Calculated properties

rhombohedral NiBr2 (nickel dibromide) (R-3m)
functional: CHGNet 0.3.0+D3(BJ) (machine-learned potential)
volume: 21.9 A^3/atom
measured: volume 24.21 Å³/atom (diffraction)

cubic In2Sn (Fm-3m)
functional: DFT-PBEsol
volume: 29.6 A^3/atom